Crystal; Symmetry; Method; Remark; Result; experimental value
CsHO5Si2; Pnma, no. 62; r2SCAN; has imaginary modes; "ion-clamped dielectric constant 2.34; optical index n 1.53; birefringence δ 0.034; reflectivity below the band gap 0.044; electronic polarizability 10.5 Å³ per formula unit; highest polar longitudinal optical phonon frequency 1403 1/cm"; -
AlH6LiMg; P321, no. 150; r2SCAN; -; "ion-clamped dielectric constant 3.75; ionic contribution to the dielectric constant 5.75; optical index n 1.94; birefringence δ 0.035; reflectivity below the band gap 0.102; electronic polarizability 9.05 Å³ per formula unit"; -
beta-germanium nitride; -; r2SCAN; -; "ion-clamped dielectric constant 4.77; ionic contribution to the dielectric constant 4.55; optical index n 2.18; birefringence δ 0.032; reflectivity below the band gap 0.138; electronic polarizability 11.5 Å³ per formula unit"; Ge3N4 (Fd-3m): refractive index = 2.4 (Brillouin scattering combined with laser ultrasonics)
Ag3F14Hf2; P-1, no. 2; r2SCAN and HSE06; -; "ion-clamped dielectric constant 2.71; ionic contribution to the dielectric constant 5.37; optical index n 1.65; birefringence δ 0.183; reflectivity below the band gap 0.060; electronic polarizability 24.4 Å³ per formula unit"; -
BeTe2Zn; Pmc2_1, no. 26; HSE06; -; "ion-clamped dielectric constant 7.03; optical index n 2.65; birefringence δ 0.043; reflectivity below the band gap 0.205; electronic polarizability 16.0 Å³ per formula unit"; -
AuO2Y; R-3m, no. 166; HSE06; -; "ion-clamped dielectric constant 4.73; optical index n 2.17; birefringence δ 0.107; reflectivity below the band gap 0.137; electronic polarizability 8.73 Å³ per formula unit"; -
barium hexafluoroarsenate (Ba(AsF6)2); P1, no. 1; HSE06; -; "ion-clamped dielectric constant 2.00; optical index n 1.42; birefringence δ 0.012; reflectivity below the band gap 0.030; electronic polarizability 12.6 Å³ per formula unit"; -
rocksalt scandium nitride; Fm-3m, no. 225; r2SCAN; -; "ion-clamped dielectric constant 10.2; ionic contribution to the dielectric constant 39.7; optical index n 3.20; birefringence δ 0.000; reflectivity below the band gap 0.274; electronic polarizability 4.10 Å³ per formula unit"; "refractive index = 2.46; ScN (Fm-3m): electronic permittivity = 8.3 (film, spectroscopic ellipsometry)"
F6HfMg; Fm-3m, no. 225; HSE06; -; "ion-clamped dielectric constant 1.88; optical index n 1.37; birefringence δ 0.000; reflectivity below the band gap 0.024; electronic polarizability 6.81 Å³ per formula unit"; -
half-Heusler AsCoTi; F-43m, no. 216; r2SCAN; -; "ion-clamped dielectric constant 17.7; ionic contribution to the dielectric constant 10.5; optical index n 4.20; birefringence δ 0.000; reflectivity below the band gap 0.379; electronic polarizability 8.72 Å³ per formula unit"; -
Sm3AuO6; P-1; r2SCAN; -; "ion-clamped dielectric constant 4.75; ionic contribution to the dielectric constant 12.2; optical index n 2.18; birefringence δ 0.307; reflectivity below the band gap 0.137; electronic polarizability 19.2 Å³ per formula unit"; -
AgMnF6; P-1; HSE06; -; "ion-clamped dielectric constant 3.14; optical index n 1.77; birefringence δ 0.209; reflectivity below the band gap 0.078; electronic polarizability 10.1 Å³ per formula unit"; -
BBa3PS7; Pnma, no. 62; HSE06; -; "ion-clamped dielectric constant 4.43; optical index n 2.10; birefringence δ 0.111; reflectivity below the band gap 0.127; electronic polarizability 39.0 Å³ per formula unit"; -
Sr2ZnUO6; P21/c; r2SCAN; -; "ion-clamped dielectric constant 4.30; ionic contribution to the dielectric constant 12.6; optical index n 2.07; birefringence δ 0.018; reflectivity below the band gap 0.122; electronic polarizability 17.3 Å³ per formula unit"; -
hexagonal rubidium antimonide; -; HSE06; -; "ion-clamped dielectric constant 5.99; optical index n 2.45; birefringence δ 0.147; reflectivity below the band gap 0.176; electronic polarizability 28.6 Å³ per formula unit"; -
Ba3OSe2; C2/c, no. 15; HSE06; -; "ion-clamped dielectric constant 4.35; optical index n 2.08; birefringence δ 0.029; reflectivity below the band gap 0.124; electronic polarizability 24.5 Å³ per formula unit"; -
magnesium orthosilicate (Mg2SiO4); P-3m1, no. 164; r2SCAN; -; "ion-clamped dielectric constant 2.71; ionic contribution to the dielectric constant 4.79; optical index n 1.65; birefringence δ 0.025; reflectivity below the band gap 0.060; electronic polarizability 6.32 Å³ per formula unit"; "Mg2SiO4 (forsterite): refractive index = 1.67 (at 589 nm, single value for birefringent crystal); Mg2SiO4 (forsterite, Pnma): size of the birefringence = 0.035 (at 589 nm, gamma minus alpha)"
GaGd3MnS7; P6_3, no. 173; r2SCAN and HSE06; -; "ion-clamped dielectric constant 6.55; ionic contribution to the dielectric constant 10.1; optical index n 2.56; birefringence δ 0.040; reflectivity below the band gap 0.192; electronic polarizability 39.5 Å³ per formula unit"; -
Fe3MnTe4; Cm, no. 8; HSE06; -; "ion-clamped dielectric constant 8.15; optical index n 2.85; birefringence δ 0.145; reflectivity below the band gap 0.231; electronic polarizability 36.4 Å³ per formula unit"; -
Ba2F8Nb; Cm, no. 8; r2SCAN and HSE06; -; "ion-clamped dielectric constant 2.45; ionic contribution to the dielectric constant 7.40; optical index n 1.57; birefringence δ 0.023; reflectivity below the band gap 0.049; electronic polarizability 13.2 Å³ per formula unit"; -
CrO3V; R-3, no. 148; HSE06; -; "ion-clamped dielectric constant 5.58; optical index n 2.36; birefringence δ 0.059; reflectivity below the band gap 0.164; electronic polarizability 7.17 Å³ per formula unit"; -
BaAg(SeO3)2; C2/c; HSE06; -; "ion-clamped dielectric constant 3.59; optical index n 1.89; birefringence δ 0.462; reflectivity below the band gap 0.095; electronic polarizability 19.6 Å³ per formula unit"; -
OsSbSe; P2_1/c, no. 14; r2SCAN; -; "ion-clamped dielectric constant 16.9; ionic contribution to the dielectric constant 8.01; optical index n 4.11; birefringence δ 0.256; reflectivity below the band gap 0.370; electronic polarizability 12.1 Å³ per formula unit"; -
Ba2FeGe2O7; P-42_1m, no. 113; HSE06; -; "ion-clamped dielectric constant 3.04; optical index n 1.74; birefringence δ 0.002; reflectivity below the band gap 0.073; electronic polarizability 19.2 Å³ per formula unit"; -
TaNb3(PO4)6; R3; PBEsol+U; has imaginary modes; "ion-clamped dielectric constant 3.52; optical index n 1.88; birefringence δ 0.023; reflectivity below the band gap 0.093; electronic polarizability 53.8 Å³ per formula unit; highest polar longitudinal optical phonon frequency 1227 1/cm"; -
NaHg2O2I; P6222; r2SCAN; -; "ion-clamped dielectric constant 4.85; ionic contribution to the dielectric constant 4.72; optical index n 2.20; birefringence δ 0.219; reflectivity below the band gap 0.141; electronic polarizability 17.6 Å³ per formula unit"; -
orthorhombic distrontium silicide; Pnma, no. 62; r2SCAN; -; "ion-clamped dielectric constant 12.4; ionic contribution to the dielectric constant 12.6; optical index n 3.52; birefringence δ 0.103; reflectivity below the band gap 0.311; electronic polarizability 18.9 Å³ per formula unit"; -
Ag2BaSe4Si; I-42m, no. 121; HSE06; -; "ion-clamped dielectric constant 6.26; optical index n 2.50; birefringence δ 0.214; reflectivity below the band gap 0.184; electronic polarizability 31.3 Å³ per formula unit"; -
AsMgPSn; Cc, no. 9; r2SCAN and r2SCAN+rVV10; -; "ion-clamped dielectric constant 8.82; ionic contribution to the dielectric constant 2.45; optical index n 2.97; birefringence δ 0.113; reflectivity below the band gap 0.246; electronic polarizability 18.0 Å³ per formula unit"; -
Li8O6Pt; R-3, no. 148; r2SCAN; -; "ion-clamped dielectric constant 3.69; ionic contribution to the dielectric constant 6.23; optical index n 1.92; birefringence δ 0.036; reflectivity below the band gap 0.099; electronic polarizability 14.2 Å³ per formula unit"; -
strontium yttrium oxide (SrY2O4); Cmcm, no. 63; r2SCAN; -; "ion-clamped dielectric constant 3.82; ionic contribution to the dielectric constant 14.2; optical index n 1.96; birefringence δ 0.072; reflectivity below the band gap 0.104; electronic polarizability 12.0 Å³ per formula unit"; -
Mg6CdZnO8; P4/mmm; HSE06; -; "ion-clamped dielectric constant 3.40; optical index n 1.84; birefringence δ 0.007; reflectivity below the band gap 0.088; electronic polarizability 17.0 Å³ per formula unit"; -